Computed values

Calculations on CuMg₂Se₆ in P3̄ with r2SCAN+rVV10 yield a bulk modulus of 61 GPa.

With DFT (r2SCAN), we obtain for the (1 1 6) surface of LiCuAl₄ in I4/mmm an E_vac − EF of 4.09 eV.

With Boltzmann equation in PET-MAD, on a structure that the potential relaxed and DFT didn't, we obtain for hafnium triselenide in P2₁/m (temperature: 300) a mean LTC at room temperature (phonon Boltzmann equation, machine-learned force field) of 3.61 W m-1 K-1, a maximum directional lattice thermal conductivity κ_lat at room temperature (BTE with MLIP force constants) of 7.06 W m-1 K-1, a lowest directional lattice thermal conductivity at room temperature from the Boltzmann transport equation with a machine-learning interatomic potential of 0.36 W m-1 K-1, a κL anisotropy (max/min) at room temperature from the phonon BTE with an ML potential of 19.59, a Tr(κL)/3 of the isotope-pure crystal at room temperature from the phonon Boltzmann equation with an ML interatomic potential of 3.64 W m-1 K-1 and a mean ratio of phonon linewidth to phonon frequency at room temperature from the Boltzmann equation with MLIP force constants of 2.99 %.

With r2SCAN+rVV10, we obtain for the (013) surface of WTc2H in Immm an E_vac − EF of 4.95 eV.

With DFT (r2SCAN), we obtain for Ti₂Pd₂In in P4/mbm a density ρ of 8.30 g/cm³, an energy above the convex hull of competing phases of 8 meV atom⁻¹, an atomization energy per atom of 4.52 eV/atom and a total density of states (TDOS) at EF of 0.71 per eV per atom.

Calculations on FePd₃ in R3̄m with DFT (r2SCAN) yield a formation energy from the elements of -0.15 eV/atom. In the lab, FePd3 (Pm-3m) shows a formation enthalpy of -63.99 kJ/mol (high-temperature direct synthesis calorimetry).

With DFT (r2SCAN), we obtain for LiAlW₂Si₃N₈ in P6₃/mmc an elastic shear modulus of 86 GPa and an E of 219 GPa.

Calculations on the (2 1 1) surface of oxygen difluoride in Aea2 (alternative slab cut) with r2SCAN+rVV10 yield a surface energy γ of 0.09 J m-2.